Calculated properties

RbTiO(AsO₄) (#33); r2SCAN+D3; ε_s 19.3
In₄Te₃ (#58); r2SCAN0; V/N 33.1 Å³/atom [expt.: volume 31.62 Å³/atom (diffraction)]
nine-layer rhombohedral BaRuO₃; DFT-r2SCAN; cohesive energy 5.41 eV/atom
Aurivillius-phase SrBi₂Nb₂O₉ (#36); r2SCAN+D4 (remark: the highest polar mode's); zone-center transverse-optic mode frequency ω_TO 891 1/cm
Ba2GdInSe5 (Cmc21), on the r2SCAN+rVV10 structure; r2SCANh; theoretical energy gap 2.11 eV [expt.: band gap 2.24 eV (diffuse reflectance)]
double perovskite Ba₂MgWO₆; vdW-DF-cx; theoretical energy gap 2.92 eV
gamma-Bi₂WO₆; PBE0; V/N 14.1 Å³/atom [expt.: volume 13.53 Å³/atom (296 K, diffraction)]
FeBr2 (P-3m1); DFT-PBE; local spin moment on Fe 3.48 μ_B [expt.: ordered moment 4.4 μB (hexagonal, for Fe, neutron diffraction)]
Pb₅Ge₃O₁₁ (#143); r2SCAN0; bulk elastic modulus 37 GPa [expt.: bulk modulus 39.44 GPa (trigonal, single crystal, 298 K, Hill average of single-crystal constants, adiabatic, resonance)]
Na₂Zn₃(SeO₃)₄ (#15); B3LYP; a-axis lattice constant 12.736 Å; b lattice parameter 6.787 Å; unit-cell parameter c 14.937 Å; beta 89.83 degrees
Li₂O (#225); DFT-HSE06; theoretical energy gap 6.64 eV [expt.: band gap 8.0 eV (single crystal)]
CdSb (#61); rev-vdW-DF2; elastic stiffness coefficient c33 67.0 GPa; elastic stiffness coefficient c44 12.0 GPa; elastic stiffness coefficient c66 19.2 GPa
alpha-BeCl₂; vdW-DF2; enthalpy of formation -1.68 eV/atom [expt.: formation enthalpy -494 kJ/mol (SiS2 type)]
Ge-I, r²SCAN-relaxed geometry; G0W0 from r2SCAN; theoretical lowest direct bandgap 0.94 eV
baghdadite (Ca₃ZrSi₂O₉); B3LYP (remark: of the electrons alone, at long wavelengths); refractive index (RI) 1.72; birefringence 0.0291 [expt.: refractive index 1.658 (baghdadite, at 589 nm, middle principal value)]
elpasolite Cs₂AgInCl₆; PBE0; V/N 29.7 Å³/atom [expt.: volume 28.68 Å³/atom (213 K, diffraction)]
Na₂MnGe₂Se₆ (#140); PBE0; theoretical energy gap 3.31 eV [expt.: optical gap 1.93 eV (an indirect gap, at an unstated temperature, by UV-vis-NIR spectroscopy)]
β-MnS (#216); vdW-DF2; enthalpy of formation -0.85 eV/atom [expt.: formation enthalpy -47.6 kcal/mol (β, sphalerite, 298 K)]
orthorhombic ZnSb (#61); DFT-PBE; elastic stiffness coefficient c33 84.8 GPa; elastic stiffness coefficient c44 19.1 GPa; elastic stiffness coefficient c66 30.1 GPa
Be₂(BO₃)(OH) (#61); DFT-PBE; ε_s 4.8
CuSiO₃·H₂O dioptase; HSE06+D3; bulk elastic modulus 101 GPa
brannerite-type MgV₂O₆ (#12); BLYP (remark: it relaxed far from the starting structure); enthalpy of formation -2.66 eV/atom [expt.: formation enthalpy -2200 kJ/mol (298 K, Kubaschewski's thermochemical tables)]
rock-salt TiN (#225); DFT-r2SCAN (remark: the same as without the splitting, since it is a metal in r²SCAN); ω_max(Γ) with LO-TO splitting 523 1/cm
BaV₆O₁₁ (#194); r2SCANh; theoretical energy gap 1.02 eV